Calculated properties

Compound, Symmetry, System, Theory, Result, experiment
Pd4InGaAl4, C2/m, at 6 GPa, HISS, calculated E_g 0.00 eV, -
LiGaTe2, P-4m2, -, PET-MAD-S 1.6+D3(BJ) (machine-learned potential), minimum optical phonon frequency ω_min at the Γ point (imaginary modes negative) 59.96 cm⁻¹; Tr(κ_L)/3 at 300 K 11.86 W m-1 K-1; lattice thermal conductivity κ_⊥ (normal to c) at 300 K 14.74 W m-1 K-1; lattice thermal conductivity κ_L along c at 300 K 6.103 W m-1 K-1; average lattice thermal conductivity of the isotopically pure crystal at 300 K 12.39 W m-1 K-1, -
ScZrGe2As2, P4mm, -, r2SCAN-L, calculated E_g 0.00 eV, -
MgHgZn3S5, R3m, on the lattice of CdHgZn3S5, HSE06, calculated E_g^dir 1.925 eV, -
Cu2GeTe3, Imm2, -1% biaxial strain parallel to (010), r2SCAN+SOC, cell volume per atom 26.5 A^3/atom, -
ScTiN2, R-3m, -, PBEsol, electron-phonon resistivity at 300 K 13.1 μΩ-cm, -
CuAsS, P-3m1, -, r2SCAN, ΔH_f -0.17 eV/atom, "CuAsS (Pnma): formation enthalpy = -64.11 kJ/mol (298 K, EMF with Cu+ solid electrolyte)"
Co5Al, Amm2, -, BLYP, density of electronic states g(E) within roughly 0.4 eV on either side of the Fermi level 1.187 states/eV per atom; electron spin polarization in an energy window around E_F -59.44 %; largest local magnetic moment (spin contribution) 1.371 μ_B, -
CaIr2SiGe, I4mm, -, HSE06, minimum optical phonon frequency ω_min at the Γ point (imaginary modes negative) 127.3 cm⁻¹, -
AgMnCdAlO4, I-4, -, rSCAN, magnetization M 0.62 μB/atom, -
YSc2S3, P-3m1, -, PBEsol, stiffness matrix element C33 149.2 GPa; stiffness matrix element C44 89.71 GPa; ν (Hill average) 0.279; aggregate compressional wave velocity V_P 6.574 km/s; polycrystalline transverse sound velocity 3.638 km/s; Debye temperature from elastic constants 459.4 K, -
Ba2HfOS3, Immm, -, HSE06, polycrystalline transverse sound velocity 2.646 km/s; Debye temperature from elastic constants 303.4 K, -